Computed values

Calculations on Zr2AlN [No. 194] with PBEsol yield a formation energy from the elements of -1.22 eV per atom.

With PBE, we obtain for Sc2Co3Si5 [C2/c] an average volume per atom of 13.8 Å3/atom.

Calculations on MgCd5S6 [No. 156] with PET-MAD-S 1.6 (machine-learned potential) yield an average volume per atom of 24.9 Å3/atom.

Calculations on In2ZrN2S2 [No. 187] (at 8 GPa) with BLYP yield an average volume per atom of 17.7 Å3/atom.

Calculations on SnWO5 [No. 8] (-0.75% biaxial strain in the (001) plane) with PBEsol (remark: doubtful) yield an orientationally averaged effective hole mass (harmonic average) of 5.578 mₑ.

Experiment gives unstrained BeO (wurtzite, P63mc) a band gap of 10.63 eV (77 K, direct). Calculations on bromellite (beryllium oxide) (+2.4% biaxial strain in the (0001) plane) with GW (G0W0@PBE) yield a calculated bandgap of 9.61 eV.

With PET-MAD-S 1.6 (machine-learned potential), we obtain for InAlPAs [P3m1] (+3% uniaxial strain along [11-20]) a strain energy Es of 6.076 meV/atom and a uniaxial normal stress (compression negative) of 2.655 GPa.

Calculations on InAl3As4 [R3m] with PBE yield an a of 4.131 Å, a c lattice constant of 40.54 Å, a density of 4.120 g/cc, an average nearest-neighbour interatomic distance of 2.498 Å, a distance from indium to the closest atom in its first coordination shell of 2.600 Å and a longest In bond length in the first coordination shell of 2.669 Å.

Calculations on Ga3AlSb3As [Amm2] with CHGNet 0.3.0 (machine-learned potential) yield an average volume per atom of 28.0 Å3/atom.

As measured, MgTe (wurtzite, P63mc) at ambient pressure has a = 4.54, c = 7.39 Å (298 K) and a density of 3.85 g/cm³. With PBEsol, we obtain for wurtzite MgTe [P63mc] (at 1 GPa) an a of 4.519 Å, a c lattice constant of 7.343 Å, a density of 3.885 g/cc, an average nearest-neighbour interatomic distance of 2.761 Å, a distance from magnesium to the closest atom in its first coordination shell of 2.761 Å and a longest Mg bond length in the first coordination shell of 2.767 Å.

Calculations on ScIn3O6 [R3] (-1% uniaxial strain along [0001]) with PBEsol yield an average volume per atom of 12.4 Å3/atom.

With AM05, we obtain for Hf2TiSiO8 [No. 119] (-2.4% uniaxial strain along [110]) a calculated bandgap of 3.75 eV.

With PBEsol, we obtain for ZnCd3S4 [No. 8] (+3% uniaxial strain along [001], other dimensions held) an average nearest-neighbour interatomic distance of 2.444 Å, a distance from sulfur to the closest atom in its first coordination shell of 2.363 Å and a longest S bond length in the first coordination shell of 2.582 Å.

Calculations on Co2AuCu3Sn6 [P312] with MACE-MPA-0 (machine-learned potential) yield a bulk modulus K of 82 GPa.

With BLYP, we obtain for YSc2N3 [No. 139] (-2.25% biaxial strain in the (110) plane) an average DOS within approximately ±0.2 eV of the Fermi level of 0.017 states/eV per atom.

Calculations on K3NiF5 [No. 127] with r2SCAN yield a largest atomic spin magnetic moment of 1.720 μB.

With PW91, we obtain for HfWSi4 [No. 38] (remark: doubtful: it includes the strain energy of another functional's geometry) a formation energy from the elements of -0.17 eV per atom.

Experiment gives Ag (Fm-3m) a longitudinal speed of sound of 3.6 km/s (isotropic) and a transverse speed of sound of 1610 m/s (298 K). Experiment gives Ag (fcc, Fm-3m) a Debye temperature of 225 K (bulk value). Experiment gives Ag (phase not stated) a Poisson's ratio of 0.37 (drawn, annealed). Calculations on hcp Ag [P63/mmc] with PBEsol yield an elastic stiffness c33 of 195.4 GPa, an elastic stiffness c44 of 31.15 GPa, a VRH Poisson's ratio of 0.362, a polycrystalline P-wave velocity of 3.909 km/s, a S-wave velocity of the polycrystalline material of 1.817 km/s and a Debye temperature from elastic wave velocities of 238.4 K.

With PBEsol, we obtain for GaAl2N3 [P3m1] an isotropic shear modulus μ (Hill approximation) of 114.4 GPa, a Young's modulus E in the Hill approximation of 287.6 GPa, an elastic stiffness c11 of 389.4 GPa, an elastic stiffness c12 of 120.0 GPa and an elastic stiffness c13 of 84.11 GPa.

With MACE-MPA-0 (machine-learned potential), we obtain for TiMo3N4 [No. 10] (-2.4% biaxial strain in the (100) plane, other dimensions held) a strain energy Es of 35.31 meV/atom and a mean in-plane stress σ∥ (positive = tensile) of -25.68 GPa.

Calculations on SbFe3O6 [No. 146] with LDA yield a calculated bandgap of 0.00 eV.

Calculations on GeYSbS4 [I-4m2] with RPBE yield an average volume per atom of 24.7 Å3/atom.

With PBE, we obtain for MgInAlO4 [No. 160] (at 1.5 GPa) a lowest zone-center optical phonon frequency (negative if imaginary) of 117.8 cm^-1, a mean electronic dielectric constant ε∞ of 3.622, a n∞ (orientational average) of 1.903 and a Δn (ne − no) of -0.093.

Calculations on Cu3Ag3Sn2 [No. 99] (-4.5% biaxial strain in the (001) plane) with r2SCAN yield an average volume per atom of 16.6 Å3/atom.

Experimentally, LiNbO3 (R3c) has a volume of 10.62 Å³/atom (300 K, diffraction). Calculations on lithium niobate [No. 12] with MACE-MPA-0 (machine-learned potential) yield an average volume per atom of 12.7 Å3/atom.

Calculations on Mo2Re2S5Se3 [No. 6] (+4.5% shear strain between [010] and [001]) with PBE+D3(BJ) (remark: doubtful: the cells may differ in a second way, such as a distortion that only some of them made, so their differences needn't come from the stated change) yield an average nearest-neighbour interatomic distance of 2.427 Å, a distance from rhenium to the closest atom in its first coordination shell of 2.387 Å and a longest Re bond length in the first coordination shell of 2.542 Å.

Calculations on HfNCl [R-3m] with PBE+D3(BJ) yield an εs of 11.0.

With rigid-ion Morse (force field), we obtain for MgZnO2 [No. 156] (+1% biaxial strain in the (10-10) plane) a strain energy Es of 0.996 meV/atom and a mean in-plane stress σ∥ (positive = tensile) of 1.357 GPa.

Calculations on Al2PAs [No. 160] with PBE yield a calculated bandgap of 1.38 eV.

Calculations on Mn2NiZnAl4 [Pmmm] with SevenNet-0 (machine-learned potential) yield a formation energy from the elements of -0.29 eV per atom.

With PBEsol, we obtain for Cr2CN [No. 166] (no spin) an average DOS within approximately ±0.2 eV of the Fermi level of 1.400 states/eV per atom and a mean carrier speed at the Fermi energy of 2.145 10⁵ m/s.

With PET-OMAD-S (machine-learned potential), we obtain for Ge6TeS2Se3 [No. 8] a formation energy from the elements of -0.17 eV per atom.